Calculated properties

Compound & Space group & System & lab value & Theory & Volume [Å³ per atom] \\
\hline
ZrSSe & P2$_{1}$/m & - & - & HSE06+D3 & 24.7 \\
MgGa$_{2}$O$_{4}$ & Cmcm & - & - & r2SCAN+D4 & 9.3 \\
Rb$_{2}$SnZn$_{2}$Te$_{4}$ & C2/m & - & - & PET-OMAD-S (machine-learned potential) & 33.1 \\
Ni$_{6}$In$_{5}$Sn & R32 & - & - & BEEF-vdW & 18.4 \\
RuNiSi$_{2}$ & Cm & - & - & MACE-MPA-0 (machine-learned potential) & 12.2 \\
Hf$_{2}$TaAlC$_{4}$ & Pmmm & - & - & r2SCAN+SOC & 11.5 \\
ReB$_{2}$ & R-3m & - & ReB2 (P63/mmc): volume 9.08 Å³/atom (diffraction) & mBEEF & 8.7 \\
RhCuTe$_{4}$ & P2/m & +0.8% uniaxial strain along [100] & - & HSE06 & 25.6 \\